{"formula": "triclinic SrMgCrP₂O₈", "sg": "P1̄", "case": "at T = 600 K", "xc": "r2SCAN+U", "κ_L ∥ a (within one 100 nm grain) [W m-1 K-1]": 1.2, "lattice thermal conductivity κ_L of an individual 100 nm crystallite along the b axis [W m-1 K-1]": 1.4, "phonon thermal conductivity in the c direction inside one 100 nm grain [W m-1 K-1]": 1.1}
{"formula": "monoclinic scandium niobate", "sg": "C2/m", "case": "at T = 300 K", "xc": "DFT (r2SCAN)", "median group velocity v_g of the heat carriers in the most thermally resistive direction [km/s]": 2.5, "median τ_ph (heat carriers, lowest-κ direction) [ps]": 9.9}
{"formula": "SrAlON", "sg": "Pca21", "case": "at 300 K", "xc": "DFT (r2SCAN)", "κ_L ∥ a (within one 100 nm grain) [W m-1 K-1]": 2.9, "lattice thermal conductivity κ_L of an individual 100 nm crystallite along the b axis [W m-1 K-1]": 2.0, "phonon thermal conductivity in the c direction inside one 100 nm grain [W m-1 K-1]": 3.6}
{"formula": "rhombohedral PrTlTe₂", "sg": "R3̄m", "case": "n-type carriers", "xc": "r2SCAN + SOC", "remark": "The undoped crystal's own electrons and holes change the coefficient by 10 μV/K or more up to 10¹⁸ per cm³ at 600 K and up to 10¹⁹ at 900 K, and the second set's often at heavier doping and lower temperature too. Those values hang on the gap, and on giving electrons and holes the same relaxation time. r2SCAN usually makes a gap too narrow. In the DFT code and without spin-orbit coupling, HSE06 gives these bands a gap of 0.95 eV", "thermoelectric power (TEP) at 300 K with doping of 1e+18 per cubic centimetre [μV K⁻¹]": -586, "thermoelectric power (TEP) at 300 K with doping of 1e+19 per cubic centimetre [μV K⁻¹]": -389, "thermoelectric power (TEP) at 300 K with doping of 1e+20 per cubic centimetre [μV K⁻¹]": -201, "thermoelectric power (TEP) at 300 K with doping of 1e+21 per cubic centimetre [μV K⁻¹]": -60}
{"formula": "monoclinic Zr₇As₄", "sg": "C2/m", "xc": "DFT-PBEsol", "critical temperature T_c (Coulomb pseudopotential μ* = 0.10) [K]": 1.2, "critical temperature T_c (Coulomb pseudopotential μ* = 0.16) [K]": 0.26}
{"formula": "mullite-type Al₅O₉B", "xc": "DFT (r2SCAN)", "specific heat at constant volume at 298 K [J/(g K)]": 0.782}
{"formula": "γ-tin(II) fluoride", "xc": "DFT (r2SCAN)", "E_f [eV/atom]": -2.40, "observed": "SnF2 (C2/c): formation enthalpy = -672.1 kJ/mol (at 298 K, by solution calorimetry)"}
{"formula": "rhombohedral TiSb₃S₈", "sg": "R3̄m", "case": "at T = 600 K", "xc": "r2SCAN+rVV10", "phonon frequency below which 50% of the heat is carried [cm^-1]": 37, "phonon frequency below which 90% of the heat is carried [cm^-1]": 107}